DFT results

We ran r2SCAN on Si2B3O4N3 (space group No. 1) (spin-unpolarized) and found that its calculated band gap is 4.6 eV. When Ba2BiAlO6 (space group No. 225) is calculated with HSE06, the calculated band gap is 1.5 eV. We ran r2SCAN on LaIr2GeSi (space group No. 107) and found that its volume is 18 Å³/atom. We ran a learned potential, harmonic, on a structure that the potential relaxed and DFT didn't on Zr3Ni3Sb4 (space group I-43d) (element: Sb) and found that its lowest optical phonon at Γ (negative if imaginary) by a learned potential is 95 cm⁻¹, its highest phonon at Γ without the LO shift by a learned potential is 287 cm⁻¹, its lowest phonon among the waves that double the cell (negative if imaginary) by a learned potential is 68 cm⁻¹, its most imaginary phonon (negative, or 0 if there is none) by a learned potential is 0 cm⁻¹, its top of the phonon spectrum by a learned potential is 288 cm⁻¹ and its mean phonon frequency by a learned potential is 166 cm⁻¹. When BaTa2O3(AsO4)2 (space group No. 155) is calculated with r2SCAN, the net magnetic moment is 0.0 μB/atom. We ran r2SCAN on CuSCN (space group P63mc) and found that its volume is 17 Å³/atom. Measurements on CuSCN (Pbca) find a volume of 16.53 Å³/atom (diffraction). We ran r2SCAN on ZrNbCAs (space group P-3m1) and found that its net magnetic moment is 0.0 μB/atom. When BaCl2·2H2O (space group No. 14) is calculated with r2SCAN, the formation energy is -1.7 eV/atom. When it is measured, the formation enthalpy is -1461.7 kJ/mol for BaCl2(H2O)2 (298.15 K). When CuSc(CN2)2 (space group No. 166) is calculated with r2SCAN+D4, the volume is 13 Å³/atom. When marcasite-type iron diselenide (space group No. 58) (temperature: 600, doping: 21) is calculated with a constant relaxation time in r2SCAN with spin-orbit coupling, the Seebeck coefficient with 10²¹ electrons per cm³ at 600 K from the bands alone is -209 μV/K and the Seebeck coefficient with 10²¹ holes per cm³ at 600 K from the bands alone is 152 μV/K. When LiCuZnS2 (space group No. 156) is calculated with r2SCAN, the calculated band gap is 0.9 eV. We ran HSE06 on AgBiTe2 (space group R-3m) and found that its calculated band gap is 0.4 eV. When AgBiTe2 (rocksalt (B1), Fm-3m) is measured, the band gap is 0.3 eV. When Sr2YTaO6 (space group I4/m) is calculated with a calculation of effective masses (r2SCAN on HSE06's structure, without spin-orbit coupling), the hole mass in the lightest direction is 2.90 mₑ, the hole mass in the heaviest direction is 5.45 mₑ, the holes' distance to the next band at their edge is 0.28 eV, the electrons' least distance to the next band, among the states near their edge is 0.00 eV and the holes' least distance to the next band, among the states near their edge is 0.00 eV. We ran PBE on B2 VRu and found that its volume is 14 Å³/atom. Experiment gives it a volume of 13.50 Å³/atom (diffraction). When BaPTe3 (space group P21/c) is calculated with r2SCAN+rVV10, the density is 5.23 g/cm³, the energy above competing phases is 16 meV/atom and the cohesive energy is 3.52 eV/atom. When CaAc3P2Te2 (space group No. 166) is calculated with PBEsol, the logarithmic mean energy of the phonons that couple is 14.3 meV and the product of λ and the phonons' mean square energy is 47 meV². When double perovskite Rb2AgSbCl6 is calculated with HSE06, the formation energy is -1.3 eV/atom. We ran r2SCAN on BaTiOF4 (space group Pca21) and found that its formation energy is -3.9 eV/atom. We ran r2SCAN+rVV10, from the optical spectrum on BaAuO2 (space group No. 123) and found that its plasma energy of the free electrons is 4.85 eV. When Ag2Te (silver telluride) (space group No. 15) (spin-unpolarized) is calculated with HSE06, the volume is 32 Å³/atom. Measurements on Ag2Te (P21/c) find a volume of 22.56 Å³/atom (297 K, diffraction). We ran r2SCAN+rVV10 on Rb2Pd3S4 (space group No. 69) and found that its density is 4.74 g/cm³, its energy above competing phases is -48 meV/atom and its cohesive energy is 3.89 eV/atom. We ran r2SCAN on ZrBrCl4 (space group No. 5) and found that its mean electron effective mass is 1.34 m_e. We ran HSE06 on GaTeF (space group Pnnm) and found that its calculated least direct gap is 3.05 eV. We ran r2SCAN+rVV10 on LaTh3C8 (space group No. 5) and found that its formation energy is -0.4 eV/atom. When AlPO4 (aluminum phosphate) (space group No. 65) is calculated with HSE06, the calculated band gap is 5.5 eV. Experimentally, AlPO4 (phase not stated) has an optical gap of 8.1 eV. We ran phonons alone in PBEsol, at 300 K on KCu2Se2 (space group No. 139) and found that its mean free path of electrons at 300 K is 5.0 nm. We ran HSE06 with spin-orbit coupling on BiMgI2 (space group No. 166) and found that its band gap by HSE06 with spin-orbit coupling is 0.59 eV and its topological band gap by HSE06 is 0.59 eV. We ran r2SCAN on Li2Pt3Al6 (space group No. 164) and found that its density is 7.78 g/cm³, its energy above competing phases is -1 meV/atom, its cohesive energy is 4.72 eV/atom and its states at Fermi level is 0.27 per eV per atom. We ran r2SCAN on LiSr2AlSi2 (space group No. 72) and found that its volume is 24 Å³/atom. We ran linear response in r2SCAN on Pt6ZnGa (space group No. 225) and found that its electron-phonon coupling λ is 0.69. When LiRh6BeP3 (space group No. 187) is calculated with PBEsol with the coupling to phonons, the Sommerfeld coefficient γ is 14.25 mJ/(mol K²). We ran PBEsol on TiP-type zirconium monoarsenide and found that its net magnetic moment is 0.0 μB/atom.